First-principles data

When zinc blende Al0.75Sc0.25N doped with Zr on 12.5% of cation sites, charge-compensated by cation vacancies on 4.17% of cation sites (0 GPa, Al28Sc12Zr6N48 quasirandom supercell, single configuration) is calculated with DFT-LDA (remark: not checked against measurements), the cell length a is 4.548 angstrom.
We ran r2SCAN+rVV10 on layered hexagonal (held flat) Ga0.75Sc0.25N with Al on 25% of the cation sites (stress-free, one quasi-random Ga24Sc12Al12N48 cell) and found that its cell length a is 3.409 angstrom and its c is 4.453 angstrom.
Experimentally, SnInLi (F-43m) has a = 6.676 Å (powder, diffraction). We ran DFT (PBEsol) on half-Heusler SnInLi (F-43m, #216) and found that its cell length a is 6.673 angstrom.
In the lab, VAl3 (I4/mmm) shows a = 3.78, c = 8.321 Å (diffraction). We ran r2SCAN meta-GGA on D022 VAl3 and found that its cell length a is 3.745 angstrom and its lattice constant c is 8.241 angstrom.
When wurtzite AlN alloyed with Sc at 27.1% of the cation sites ((0001) film, 0% biaxial strain, one Al35Sc13N48 SQS) is calculated with r2SCAN meta-GGA (remark: not checked against measurements), the cell length a is 3.231 angstrom and the c is 5.020 angstrom.
When the perovskite compound NaTaO3 (orthorhombic Pnma film, (001) epitaxy, isotropic in-plane strain -2%, pseudocubic axes b ≥ a) is calculated with DFT-LDA (remark: not checked against measurements), the a-axis length is 3.770 angstrom, the b-axis lattice constant is 3.770 angstrom, the lattice constant c is 3.891 angstrom, the formula unit volume Vfu is 55.30 Å3 and the mean octahedron–anion–octahedron bond angle is 152.7 °.
When rock salt AlN with Ge on 18.8% of the cation sites and compensating vacancies on 6.25% of the cation sites (stress-free, one quasi-random Al36Ge9N48 cell) is calculated with DFT (PBEsol) (remark: not checked against measurements), the cell length a is 4.074 angstrom.
We ran r2SCAN meta-GGA on Ca2N (R-3m, #166) (remark: without dispersion, so weakly bound layers or chains may lie too far apart) and found that its lattice parameter a (hexagonal setting) is 3.591 angstrom and its lattice parameter c (hexagonal setting) is 19.312 angstrom.
When wurtzite GaN alloyed with In at 16.7% of the cation sites (0 GPa, Ga40In8N48 quasirandom supercell, single configuration) is calculated with DFT-LDA (remark: not checked against measurements), the cell length a is 3.211 angstrom and the c is 5.225 angstrom.
We ran DFT (PBEsol) on wurtzite Al0.67Sc0.33N alloyed with In at 2.08% of the cation sites (0 GPa, Al31Sc16InN48 quasirandom supercell, single configuration) (remark: not checked against measurements) and found that its cell length a is 3.275 angstrom and its c is 4.996 angstrom.
We ran DFT (PBEsol) on polar orthorhombic (Pca21) HfO2 with Ca on 6.25% of the cation sites and Mo on 6.25% of the cation sites (stress-free, one quasi-random Hf28Ca2Mo2O64 cell) (remark: not checked against measurements) and found that its cell length a is 5.234 angstrom, its b lattice parameter is 5.027 angstrom and its c is 5.055 angstrom.
We ran DFT (PBEsol) on wurtzite AlN alloyed with B at 8.33% of the cation sites ((0001) film, -3% biaxial strain, one Al44B4N48 SQS) (remark: not checked against measurements) and found that its cell length a is 2.977 angstrom and its c is 4.999 angstrom.
When HfO2:Ba (Pca2₁, 3.12% cation-site substitution, 1.56% of O sites vacant for charge balance) ((111) film, +1% biaxial strain, one Hf31BaO63 SQS) is calculated with DFT-LDA (remark: not checked against measurements), the cell length a is 5.225 angstrom, the b lattice parameter is 5.000 angstrom and the c is 5.036 angstrom.
When rutile-structured TiO2 with 2 aluminum substituted for titanium and 1 missing oxygen atom per 8 formula units (most energetically favorable configuration examined, (110) film with +2% biaxial misfit strain, symmetry Cm, ideal rutile parent-cell axes a ≤ b) is calculated with r2SCAN+rVV10 (remark: not checked against measurements), the a-axis length is 4.551 angstrom, the b-axis lattice constant is 4.551 angstrom, the lattice constant c is 3.013 angstrom, the formula unit volume Vfu is 31.21 Å3 and the largest deviation of α, β or γ from 90° is 0.5 °.
We ran r2SCAN meta-GGA on HfO2:Mg (Pca2₁, 6.25% cation-site substitution, 3.12% of O sites vacant for charge balance) ((111) film, 0% biaxial strain, one Hf30Mg2O62 SQS) (remark: not checked against measurements) and found that its cell length a is 5.231 angstrom, its b lattice parameter is 5.040 angstrom and its c is 5.061 angstrom.
We ran r2SCAN+rVV10 on Ca-doped AlN in the planar-constrained layered hexagonal phase (18.8% cation substitution, compensating vacancies at 6.25% of N sites) (0 GPa, Al39Ca9N45 quasirandom supercell, single configuration) (remark: not checked against measurements) and found that its cell length a is 3.381 angstrom and its c is 4.380 angstrom.
We ran DFT-LDA on ZnO, layered hexagonal, buckling suppressed by constraint, Ti dopant on 2.08% and compensating V_cation on 2.08% of cation sites (0 GPa, Zn46TiO48 quasirandom supercell, single configuration) (remark: not checked against measurements) and found that its cell length a is 3.372 angstrom and its c is 4.422 angstrom.
We ran r2SCAN meta-GGA on polar orthorhombic (Pca21) ZrO2 with Ba on 3.12% of the cation sites and Nb on 6.25% of the cation sites (stress-free, one quasi-random Zr29Nb2BaO64 cell) (remark: not checked against measurements) and found that its cell length a is 5.307 angstrom, its b lattice parameter is 5.089 angstrom and its c is 5.118 angstrom.
We ran DFT-LDA on wurtzite AlN alloyed with Lu at 8.33% of the cation sites ((0001) film, -2% biaxial strain, one Al44Lu4N48 SQS) (remark: not checked against measurements) and found that its cell length a is 3.077 angstrom and its c is 5.048 angstrom.
When rock-salt GaN doped with 41.7 at.% Lu (cation basis) (0 GPa, Ga28Lu20N48 quasirandom supercell, single configuration) is calculated with r2SCAN+rVV10 (remark: not checked against measurements), the cell length a is 4.501 angstrom.
Experimentally, HgLu (Pm-3m) has a = 3.607 Å (CsCl type, 298 K). We ran RPBE on CsCl-type HgLu and found that its cell length a is 3.698 angstrom.
We ran DFT-LDA on TiO2:Sr,H (rutile, 1 Sr_Ti + 2 H_i in 8 f.u.) (most stable configuration found, cell and ions fully relaxed, Cm symmetry, ideal rutile axes (a ≤ b)) (remark: not checked against measurements; the rutile cell is partly reconstructed; one mode may be slightly unstable) and found that its a-axis length is 4.593 angstrom, its b-axis lattice constant is 4.903 angstrom, its lattice constant c is 3.009 angstrom, its formula unit volume Vfu is 33.73 Å3 and its largest deviation of α, β or γ from 90° is 5.4 °.
When wurtzite GaN with Zn on 16.7% of the cation sites and Sn on 16.7% of the cation sites (stress-free, one quasi-random Ga32Zn8Sn8N48 cell) is calculated with r2SCAN meta-GGA (remark: not checked against measurements), the cell length a is 3.251 angstrom and the c is 5.282 angstrom.
We ran DFT (PBEsol) on wurtzite ZnO alloyed with Mg at 50% of the cation sites ((0001) film, 0% biaxial strain, one Zn24Mg24O48 SQS) (remark: not checked against measurements) and found that its cell length a is 3.255 angstrom and its c is 5.155 angstrom.
In experiments on RuTi (Pm-3m), a = 3.06 Å. We ran r2SCAN meta-GGA on CsCl-type RuTi and found that its cell length a is 3.066 angstrom.
We ran DFT (PBEsol) on planar-constrained hexagonal h-AlN with 4.17% of the cations replaced by Gd (0 GPa, Al46Gd2N48 quasirandom supercell, single configuration) (remark: not checked against measurements) and found that its cell length a is 3.332 angstrom and its c is 4.205 angstrom.
In experiments on HgCa (Pm-3m), a = 3.75 Å (cubic). When CsCl-type HgCa is calculated with RPBE, the cell length a is 3.869 angstrom.
When B3-type Ga0.75Sc0.25N with La at 4.17% cation-site occupancy (0 GPa, Ga34Sc12La2N48 quasirandom supercell, single configuration) is calculated with DFT-LDA (remark: not checked against measurements), the cell length a is 4.585 angstrom.
When wurtzite Al0.67Sc0.33N alloyed with La at 2.08% of the cation sites (0 GPa, Al31Sc16LaN48 quasirandom supercell, single configuration) is calculated with HSE06 hybrid DFT (remark: not checked against measurements), the cell length a is 3.280 angstrom and the c is 5.014 angstrom.
When ZrO2 in the polar orthorhombic Pca2_1 structure with Ta replacing 12.5% of the cations and 3.12% of the cation sites left empty for charge compensation (0 GPa, Zr27Ta4O64 quasirandom supercell, single configuration) is calculated with DFT-LDA (remark: not checked against measurements), the cell length a is 5.198 angstrom, the b lattice parameter is 4.988 angstrom and the c is 5.014 angstrom.
When ZnO in the wurtzite structure (at zero stress) is calculated with HSE06 hybrid DFT, the cell length a is 3.249 angstrom and the c is 5.221 angstrom.
Experiment gives Al3Ta (I4/mmm) a = 3.851, c = 8.558 Å (D0_22). When D022 Al3Ta (I4/mmm) is calculated with RPBE, the cell length a is 3.883 angstrom and the lattice constant c is 8.614 angstrom.